r2SCAN+rVV10 run on Ba4Bi8Zn3 (space group P-4m2, no. 115) finished: average volume per atom = 33.3 Å³ per atom
r2SCAN+rVV10 run on C14H15N3O5S2 (space group P1, no. 1) finished: average volume per atom = 10.0 Å³ per atom
r2SCAN+rVV10 run on CsCl-type yttrium antimonide finished: average volume per atom = 27.1 Å³ per atom [lab value: YSb (Fm-3m): volume = 29.28 Å³/atom (diffraction)]
r2SCAN run on AlNi2Y (space group P63/mmc, no. 194) finished: average volume per atom = 16.5 Å³ per atom